First-principles data

compound & symmetry & case & experiment & theory & remark & result \\
\hline
ZrCo2Sb2 & I4/mmm & - & - & PBEsol+SOC & - & density of states within about 0.2 eV of the Fermi energy 0.569 states/eV per atom; largest single-site spin moment (m_max) 0.568 μB; maximum on-site orbital magnetic moment (absolute value) 0.042 μB \\
BeHg4S3Te2 & R3m & - & - & PET-MAD-S 1.6 (machine-learned potential) & without LO-TO splitting & top zone-centre optical mode 450 cm-1 \\
chalcopyrite CdSnP2 & I-42d & +3% shear strain between [110] and [001] & - & r2SCAN+D3(BJ) & - & E(ε) − E(0) 3.067 meV/atom; shear stress τ 1.303 GPa \\
PtSi2 & Fm-3m & on the lattice of NiSi2 & - & revTPSS & - & density of states within about 0.2 eV of the Fermi energy 0.284 states/eV per atom; avg. Fermi velocity vF 5.604 10⁵ m/s \\
Be2HgZnTe4 & P3m1 & - & - & DFT-HSE06 & - & formation energy per atom -0.4 eV/atom \\
Cd2Zn4TeSSe4 & P1 & - & - & DFT-HSE06 & doubtful: it includes the strain energy of another functional's geometry & CdZn2SSe2–CdZn2TeSe2 mixing energy (Cm endmembers as reference) 6.929 meV/atom \\
Ti3C2Si MAX phase & - & - & volume 11.96 Å³/atom (diffraction) & DFT-HSE06 & - & mean atomic volume 12 Å3/atom \\
TiAu4 & I4/m & +2.4% biaxial strain in the (110) plane, other dimensions held & - & PET-OMAD-S (machine-learned potential) & - & softest optical mode frequency at q = 0 (negative if unstable) 61.64 cm-1 \\
CoB2O4 & C2/c & - & - & MS-B86bl & not the ground state & formation energy per atom -1.8 eV/atom \\
BeTe & F-43m & -1% uniaxial strain along [001] & unstrained BeTe (F-43m): smallest direct gap 4.1 eV (298 K) & DFT-PBEsol & - & calculated direct gap Eg,dir 3.525 eV \\
Sr2Ag2S2Se & C2/m & - & - & DFT-r2SCAN & doubtful & orientationally averaged effective hole mass (harmonic average) 0.455 m_0 \\
LaYGa2 & P4/mmm & - & - & DFT-HSE06 & - & formation energy per atom -0.7 eV/atom \\
Bi4SeS3Te2 & Pm & - & - & DFT (LDA) & - & orientationally averaged effective hole mass (harmonic average) 0.794 m_0 \\
InMoO4F & C2/m & at 1.5 GPa & - & DFT-r2SCAN & - & distance from molybdenum to the furthest atom in its first coordination sphere 1.760 Å; relative volume change -8.337 % \\
GeSn6C & P3m1 & +1.2% biaxial strain in the (0001) plane & - & PET-MAD-S 1.6 (machine-learned potential) & - & E(ε) − E(0) 1.962 meV/atom; average in-plane stress (σxx + σyy)/2 (tensile > 0) 0.907 GPa \\
Rb2RuO2Cl4 & I4/mmm & - & - & DFT-HSE06 & - & calculated VBM–CBM gap 3.1 eV \\
P2Te5 & Fdd2 & - & - & DFT-PBEsol & - & calculated VBM–CBM gap 0.3 eV \\
Al7As3Sb4 & R3m & - & - & DFT-HSE06 & - & calculated VBM–CBM gap 1.2 eV \\
Ca2Y2AgAuTe6 & Amm2 & - & - & DFT (LDA) & doubtful: it includes the strain energy of another functional's geometry & formation energy per atom -1.1 eV/atom \\
ZrTiTa10 & C2/m & - & - & DFT-HSE06 & - & formation energy per atom 0.1 eV/atom \\
CsNaMgSe2 & I-4m2 & - & - & r2SCAN+rVV10 & - & mean atomic volume 30 Å3/atom \\
SiO2 & Ibam & at 6 GPa & SiO2 (P42/mnm) at ambient pressure: highest zone-centre phonon 966.2 cm⁻¹ (Raman) & HSE06+D3(BJ) & without LO-TO splitting & top zone-centre optical mode 1085 cm-1 \\
Ta2O5 & Cmmm & - & Ta2O5 (rhombic): density 8.2 g/cm³ & DFT-HSE06 & - & unit-cell parameter a 3.836 Å; b 13.02 Å; c lattice constant 3.849 Å; calculated density 7.634 g cm⁻³; mean nearest-neighbor separation 1.931 Å; shortest O nearest-neighbour distance 1.897 Å \\
Zr2PbGeS6Se2 & Cm & at 1.5 GPa & - & r2SCAN+D3(BJ) & - & softest optical mode frequency at q = 0 (negative if unstable) 34.78 cm-1 \\